Calculated properties

crystal, space group, case, method, remark, result, experiment
ordered In0.5Ga0.5N, "I-42d, no. 122", -, mBJ, -, calculated widest gap near the Fermi level 1.501 eV; calculated gap between filled and empty levels 1.501 eV, "In0.5Ga0.5N (alloy, wurtzite, P63mc): band gap 1.75 eV (film, 295 K, optical absorption)"
ordered Mg0.25Cd0.5Zn0.25O, "Pm, no. 6", -, DFT-LDA, -, calculated widest gap near the Fermi level 0.479 eV; calculated gap between filled and empty levels 0.479 eV, -
BiSbSe2Te, "R3m, no. 160", -, rVV10, -, calculated widest gap near the Fermi level 0.320 eV; calculated gap between filled and empty levels 0.320 eV, "BiSbSe2Te (phase not stated): band gap 0.3 eV (single crystal, approximate, bulk gap of topological insulator)"
Mg5O6Zn, "C2/m, no. 12", -, HSE06@PBE, -, calculated widest gap near the Fermi level 5.324 eV; calculated gap between filled and empty levels 5.324 eV, -
ordered Na0.5Li0.5NbO3, "R3, no. 146", -, HSE06@PBE, -, calculated widest gap near the Fermi level 5.134 eV; calculated gap between filled and empty levels 5.134 eV, -
beta-germanium nitride, -, "oxygen at the nitrogen position (site 2 of 2), 1 out of 16", DFT (PBEsol), -, calculated widest gap near the Fermi level 1.526 eV; calculated gap between filled and empty levels 0.000 eV, -
S4Se2Sn2Zr, "P3m1, no. 156", "neutral sulfur antisite on the selenium site (next to 3 Sn), 36 atoms/cell", HSE06@PBE, -, calculated widest gap near the Fermi level 1.348 eV; calculated gap between filled and empty levels 1.348 eV, -
aluminum carbide (Al4C3), "C2/m, no. 12", biaxially strained by +1.2% in the (11-20) plane, DFT (PBE), -, calculated widest gap near the Fermi level 1.226 eV; calculated gap between filled and empty levels 1.226 eV, unstrained Al4C3 (R-3m): band gap 3.0 eV (approximate value)
silver iodide (AgI), "I-4m2, no. 119", "selenium at the iodine position, +3% biaxial strain in the (001) plane, 1/16 doping", HSE06 hybrid DFT, -, calculated widest gap near the Fermi level 1.765 eV; calculated gap between filled and empty levels 0.331 eV; largest spin moment on one atom 0.273 μB, undoped AgI (P63mc): band gap 2.8 eV
Al3As7Ga4, "R3m, no. 160", "neutral missing arsenic atom (site 6 of 7), 56 atoms/cell", r2SCAN meta-GGA, doubtful, calculated widest gap near the Fermi level 0.229 eV, -
ordered Mg0.5Zn0.5SnO3, "R3, no. 146", "neutral tin antisite on the zinc site, 40 atoms/cell", HSE06@PBE, -, calculated widest gap near the Fermi level 2.615 eV; calculated gap between filled and empty levels 1.254 eV, -
MgZnO2, P3m1, "N substituting for O (next to 3 Mg and 1 Zn), 1 in 16", HSE06 hybrid DFT, -, calculated widest gap near the Fermi level 2.137 eV; calculated gap between filled and empty levels 0.000 eV; net spin moment of the cell 1 μB; largest spin moment on one atom 0.564 μB, "Mg0.5Zn0.5O (alloy): band gap 4.5 eV (film, metastable solid solution)"
wurtzite GaAs, P63mc, "Al substituting for Ga, 1 in 24", r2SCANh, -, calculated widest gap near the Fermi level 1.619 eV; calculated gap between filled and empty levels 1.619 eV, "undoped GaAs (zincblende, F-43m): band gap 1.4 eV"
ordered Sn0.5Ge0.5O2, "P-421m, no. 113", -, DFT (PBEsol), -, calculated widest gap near the Fermi level 0.986 eV; calculated gap between filled and empty levels 0.986 eV, -
α-silicon nitride, "P31c, no. 159", "neutral nitrogen self-interstitial, 28 atoms/cell", HSE06@PBE, -, calculated widest gap near the Fermi level 2.456 eV; calculated gap between filled and empty levels 2.089 eV; net spin moment of the cell 1 μB; largest spin moment on one atom 0.189 μB, "undoped Si3N4 (P31c): optical gap 5.6 eV (powder, diffuse reflectance edge)"
K2NiO2, "I4/mmm, no. 139", biaxially strained by -1% in the (001) plane, DFT (PBEsol), -, calculated widest gap near the Fermi level 0.631 eV; calculated gap between filled and empty levels 0.631 eV, -